Ag2Cu3Al5 in Cm / PET-OMat-S (machine-learned potential) / E_form: -0.12 eV/atom
Cs2AgPbBr6 in I4/m / r2SCAN / Debye temperature from elastic constants: 148.3 K
MgLa2Zn3Al4 in P-4m2, neutral Al vacancy (site 3 of 3), 30-atom cell / r2SCAN / mean outward relaxation of the nearest neighbours around the defect: -0.162 angstrom / greatest distance moved by any host atom: 0.549 angstrom
Ti3SiO8 in Cm, neutral point defect V_Ti (5-fold site), 36-atom simulation cell / r2SCAN / total spin magnetic moment of the cell: 4 μ_B / highest spin magnetic moment among all atomic sites: 1.414 μ_B
Mn5Te6 in R-3 / PBEsol / elastic constant C33: 75.56 GPa / elastic constant C44: 42.32 GPa / max. Γ phonon freq. (computed cell): 195.0 cm^-1 / highest spin magnetic moment among all atomic sites: 3.418 μ_B / Poisson's ratio (Hill): 0.185 / longitudinal wave velocity of the polycrystalline aggregate: 3.360 km s⁻¹
Ti3MoPt in Cmcm, (001) surface, 8.8 Å film / EAM (force field) / surface energy σ: 1.65 J/m²
Sr2PtNiO6 in R-3 / HSE06 / computed band gap: 0.71 eV
NiAs-type magnesium telluride, point defect P_Mg, substituted fraction x = 1/24 / PBEsol / ΔE_sub: 3.32 eV
trilithium niobate in C2/m / PBEsol / volume per atom: 9.2 Å³ per atom [expt.: volume = 9.39 Å³/atom (20 K, diffraction)]
CaSbSe2F in P4/nmm / optB88-vdW / computed band gap: 0.00 eV
YPt3P in I4mm, (100) surface, 4.0 Å film / PBEsol / computed band gap: 0.00 eV
LiLa3Ti4O12 in Cm, neutral point defect V_O (site 8 of 8), 40-atom simulation cell / r2SCAN / mean outward relaxation of the nearest neighbours around the defect: 0.083 angstrom / greatest distance moved by any host atom: 0.232 angstrom
(010)-oriented triiron boride surface in Pnma, 13.0-Å-thick slab / HSE12s / density of states within about 0.2 eV of the Fermi energy: 0.223 states/eV per atom / spin polarization around the Fermi energy: 1.32 % / highest spin magnetic moment among all atomic sites: 3.174 μ_B
CaCu12 in C2/m, neutral point defect V_Cu (site 2 of 3), 26-atom host supercell, Ca-rich regime / r2SCAN / E_f: 0.83 eV
tristrontium tungstate in R-3, point defect Te_W (site 1 of 2), substituted fraction x = 1/4 / r2SCAN / length of lattice vector a: 9.857 angstrom / cell parameter along the c axis: 11.52 angstrom / average distance from the dopant site to its 6 nearest neighbors: 1.941 angstrom / lattice volume change on a per-atom basis: 0.207 %
YBiO2I2, Te substituting for I (next to 1 Bi, 4 I, 4 O and 4 Y) in a sheet, 1 in 8 / PBEsol (remark: doubtful) / WF: 5.95 eV
In2PbF4 in I4/mmm, sheet, thickness of 3 layers / vdW-DF3-opt1 / ionization energy: 4.90 eV
Sc6Ga2N in Fm-3m, (111) surface, 15.0 Å film / HSE06 / WF: 3.86 eV
(110)-oriented Mg3Y2Sc surface in P4/mmm, 10.4-Å-thick slab / PBEsol / WF: 3.66 eV
(11-20)-oriented YAuSi surface in P6_3mc, 10.6-Å-thick slab / PBEsol / WF: 4.02 eV
AuZn2Ga in P4/mmm / HSE12 / density of states within about 0.2 eV of the Fermi energy: 0.206 states/eV per atom / average Fermi velocity: 12.53 10⁵ m/s
ZnGePAs in Cc / PBEsol / length of lattice vector a: 7.842 angstrom / lattice parameter b: 7.843 angstrom / cell parameter along the c axis: 6.715 angstrom / calculated density: 4.812 g/cm^3 / mean distance to the closest neighbouring atom: 2.366 angstrom / conventional-cell β: 125.4 deg
MgYSn2 in P4/mmm, point defect Li_Mg, substituted fraction x = 1/8 / r2SCAN / density of states within about 0.4 eV of the Fermi energy: 0.449 states/eV per atom
(10-10)-oriented Sc3FeGa3Sn2 surface in P-62m, 12.0-Å-thick slab / LDA / density of states within about 0.2 eV of the Fermi energy: 0.559 states/eV per atom